Crystal	Space group	measured	Method	Remark	Result
CaAl2O4	Pmmn, no. 59	-	r2SCAN+U ΔSCF, scaled to measurement	-	estimated position of the lowest-energy 4f–5d absorption of trivalent cerium 3.30 eV
Ca2MgWO6	R3, no. 146	Ca2MgWO6 (P21/c): highest zone-centre phonon = 836 cm⁻¹ (powder, Raman)	DFT-HSE06	without LO-TO splitting	ω_max(Γ) 864 cm^-1
Ba4Pt2HfTiO12	P-3m1	-	DFT-HSE06	-	theoretical minimum direct energy gap 3.66 eV; theoretical energy gap including spin-orbit interaction 3.42 eV
Y2Zr5O13	P-1, no. 2	-	DFT-r2SCAN	-	magnetic moment per atom 0.00 Bohr magnetons per atom
zinc-blende BeTe	-	-	r2SCAN+rVV10	-	effective mass of electrons 0.37 mₑ
PbS3	P-42_1m, no. 113	-	rev-vdW-DF2	-	magnetic moment per atom 0.00 Bohr magnetons per atom
Sc4Hf7N12	C2/m, no. 12	-	DFT-r2SCAN	-	formation energy -2.01 eV atom⁻¹
Cr2GeC	Pmmn, no. 59	Cr2GeC (211 MAX phase, P63/mmc): shear modulus = 80 GPa, Young's modulus = 208 GPa	DFT-r2SCAN	-	shear modulus 69 GPa; modulus of elasticity 174 GPa